formula; symmetry; system; measured; method; remark; result
KVO3; Pbcm; -; static permittivity 9.5 (single crystal, along c); r2SCAN+rVV10; -; static k value 10.6
chalcopyrite CuInTe2; -; -; -; vdW-DF2; -; "elastic constant C33 45.9 GPa; elastic constant C44 21.3 GPa; elastic constant C66 21.7 GPa"
corundum-type Ti2O3; -; -; -; PBE+D3; -; "elastic constant C33 317 GPa; elastic constant C44 95.1 GPa; elastic constant C66 86.9 GPa"
ThCr2Si2-type BaPd2As2; I4/mmm; -; a = 4.486, c = 10.315 Å (high-temperature form, ThCr2Si2 type); rVV10; -; "cell length a 4.583 Å; c-axis lattice parameter 10.620 Å"
BaMn2Sb2; I4/mmm; -; -; r2SCAN0; -; volume per atom 29.3 Å³/atom
monoclinic Cu2GeS3; Cc; -; -; PBE+D3; -; "rigidity modulus μ of the isotropic aggregate 34.2 GPa; effective isotropic Young modulus Y 90.1 GPa; Poisson's ratio of a randomly oriented polycrystal 0.317; elastic constant C11 141 GPa; elastic constant C12 58.1 GPa; elastic constant C13 49.5 GPa"
Ba(IO3)2·H2O; C2/c; -; -; r2SCAN0; -; calculated smallest valence-to-conduction band separation at the same k-point 6.48 eV
CsSbSe2; P21/c; -; -; vdW-DF-cx; -; "cell length a 7.483 Å; lattice parameter b 10.135 Å; c-axis lattice parameter 7.474 Å; lattice angle β 102.75 °"
Zr5Ge3; P6_3/mcm; -; -; LAK; -; heat of formation -0.81 eV per atom
Cr2(SO4)3; R-3; -; formation enthalpy -3025 kJ/mol (298 K); revPBE+D3; D3 may have made this false; heat of formation -1.43 eV per atom
kyawthuite (BiSbO4); -; -; volume 12.86 Å³/atom (293 K, diffraction); r2SCAN+rVV10; -; volume per atom 12.9 Å³/atom
Mg2Cu; Fddd; -; volume 18.22 Å³/atom (diffraction); BEEF-vdW; -; volume per atom 18.6 Å³/atom
omeiite (OsAs2); Pnnm; on the r2SCAN structure; optical gap 0.9 eV (at 300 K, by optical reflection, on a polycrystal); G0W0 and the Wannier-Mott model, for the lowest exciton, which may be dark or indirect; estimated for the indirect exciton, with the direct one at 1.23 eV, and with the binding by the Wannier–Mott model; calculated optical gap E_opt 0.96 eV
β-Ge3N4; P63/m; -; -; vdW-DF-cx; -; calculated smallest valence-to-conduction band separation at the same k-point 2.09 eV
Be2SiO4; R-3; -; refractive index 1.654 (phenacite, at 589 nm, single listed index), size of the birefringence 0.016 (phenakite, single crystal, at 589 nm); PBE; of the electrons alone, at long wavelengths; "real part of the refractive index 1.70; birefringence magnitude 0.0160"
KFeO2; Pbca; -; -; r2SCAN0; -; calculated band-gap energy 6.08 eV
zincblende AlP; -; -; a = 5.46 Å (cubic); optB86b-vdW; -; cell length a 5.490 Å
C15 HfZn2; -; -; -; r2SCAN, corrected for spin-orbit coupling; -; heat of formation -0.29 eV per atom
B2 CoAl; Pm-3m; -; -; optB86b-vdW; -; spin magnetic moment μS on the cobalt atom 0.00 μ_B
AlB2-type HfB2; P6/mmm; -; bulk modulus 222 GPa; vdW-DF3-opt2; -; bulk elastic modulus 260 GPa
Ca2AlTaO6; P2_1/c; -; -; r2SCAN+rVV10; -; energy of cohesion 6.79 eV per atom
α-WB; -; -; -; r2SCAN+rVV10; -; "elastic constant C33 631 GPa; elastic constant C44 247 GPa; elastic constant C66 276 GPa"
barite-type KClO4; -; -; band gap 6.0 eV (approximate value); r2SCAN+D4; -; calculated smallest valence-to-conduction band separation at the same k-point 6.86 eV
TmZn; Pm-3m; -; shear modulus 38.1 GPa (single crystal, 300 K, Hill average of measured single-crystal elastic constants), Young's modulus 97 GPa (single crystal, 300 K, Hill average of measured single-crystal elastic constants), Poisson's ratio 0.27 (single crystal, 300 K, Hill average of measured single-crystal elastic constants), C11 103 GPa (300 K), C12 55.23 GPa (300 K); optB88-vdW; -; "rigidity modulus μ of the isotropic aggregate 33.3 GPa; effective isotropic Young modulus Y 85.8 GPa; Poisson's ratio of a randomly oriented polycrystal 0.290; elastic constant C11 96.2 GPa; elastic constant C12 54.2 GPa; elastic constant C13 54.2 GPa"
Ir2S3; Pbcn; -; -; B3LYP; -; volume per atom 16.4 Å³/atom
AgAlTe2; I-42d; -; -; HSE06; -; heat of formation -0.50 eV per atom
EuWO4; I41/a; on the r2SCAN structure; electronic permittivity 3.24 (scheelite type); HSE06; on the structure from r²SCAN; ion-clamped dielectric constant 4.19
Fe2MnSi; Fm-3m; -; ordered moment 2.3 μB (L2_1 full Heusler, for Mn, neutron diffraction); revPBE; -; "spin magnetic moment μS on the iron atom 0.61 μ_B; spin magnetic moment μS on the manganese atom 2.51 μ_B"
2H-SnS2; P-3m1; -; highest zone-centre phonon 339 cm⁻¹ (single crystal, room-temperature far-infrared reflectivity); vdW-DF2; without LO-TO splitting; ω_max(Γ) 294 cm^-1
orthorhombic LaScO3; -; geometry optimized with r2SCAN; band gap 6.0 eV (onset of optical conductivity); G0W0 and the Bethe-Salpeter equation, for the lowest exciton, which may be dark or indirect; -; calculated optical gap E_opt 6.53 eV
Heusler Ni2HfGa; -; -; a = 6.045 Å (diffraction); r2SCAN+rVV10; -; cell length a 6.003 Å
PbFeO(BO3); Pnma; -; -; PBEsol; -; heat of formation -1.67 eV per atom